Simulation summary

Crystal & Symmetry & System & Theory & Remark & E$_{vac}$ − E$_{CBM}$ [eV] & measured \\
\hline
SnZnBr$_{6}$ & - & nanosheet & DFT-PBEsol & - & 4.99 & - \\
rock-salt CaSe & Fm-3m & (001) surface, 14.9 Å film & BLYP & - & 2.31 & CaSe (Fm-3m): electron affinity 2.32 eV (temperature dependence of conductivity and thermionic emission) \\
MgBrI & P3m1 & sheet, 2 layers & DFT-r2SCAN & doubtful & 2.35 & - \\
GaN & - & (10-10) slab, about 8 Å thick, with aluminum in place of the outermost gallium & DFT-PBE & - & 3.57 & - \\
(010) GaAlSc$_{4}$N$_{6}$ surface & #12 & 13.8 Å thin film & r²SCAN+D3(BJ) & - & 2.45 & - \\
(11-20) AlScN$_{2}$ surface & #160 & 9.8 Å thin film & BLYP & - & 2.06 & - \\
10H-PbI$_{2}$ & - & nanosheet, number of layers: 1 & rev-vdW-DF2 & - & 3.98 & - \\
H$_{3}$OF & #62 & nanosheet, number of layers: 1 & HSE06@PBE & - & 1.42 & - \\
PbBr$_{2}$ & #64 & nanosheet, N = 4 layers & HSE06@PBE & - & 4.05 & - \\
BaBiO2Cl & Cmcm & (100) surface, 8.7 Å film & r²SCAN+D3(BJ) & - & 2.68 & - \\
(11-20) Hg$_{2}$Cd$_{3}$S$_{3}$Se$_{2}$ surface & #160 & 4.3 Å thin film & DFT-r2SCAN & - & 3.96 & - \\
(11-20) AlGa$_{2}$Sb$_{3}$ surface & #156 & 4.4 Å thin film & DFT-PBE & - & 3.83 & - \\
α-cadmium sulphate(100) surface & - & 6.6 Å film & PW91 & - & 4.80 & - \\
(110) anatase-type ZrO$_{2}$ surface & #141 & 7.1 Å thin film & rSCAN & - & 2.41 & ZrO2 (phase not stated): electron affinity 2.4 eV \\
(100) tetragonal GeO$_{2}$ surface & - & 8.9 Å thin film & PBE+D3 & - & 6.16 & - \\
WSeS & #12 & nanosheet, N = 2 layers & DFT (LDA) & - & 4.07 & - \\
(0001) α-quartz SiO$_{2}$ surface & #154 & 9.1 Å thin film & DFT-PBE & - & 4.51 & SiO2 (phase not stated): electron affinity 0.9 eV \\
ZrS$_{2}$ & - & nanosheet, biaxially strained in-plane by -0.75% & DFT-HSE06 & - & 5.10 & - \\
(11-20) SnPbSSe surface & #160 & 4.3 Å thin film & DFT-PBE & - & 3.32 & - \\
(100) SnHfO$_{4}$ surface & #65 & 13.5 Å thin film & MS2 & - & 5.85 & - \\
AlS & - & nanosheet & DFT-PBEsol & - & 4.18 & - \\
CrOCl & #59 & nanosheet, N = 2 layers & DFT-r2SCAN & - & 4.93 & - \\
(10-10) InSc$_{2}$N$_{3}$ surface & #164 & 14.0 Å thin film & DFT-PBEsol & - & 3.40 & - \\
(010) β-PtI$_{2}$ surface & #14 & 12.8 Å thin film & RPBE & - & 4.88 & - \\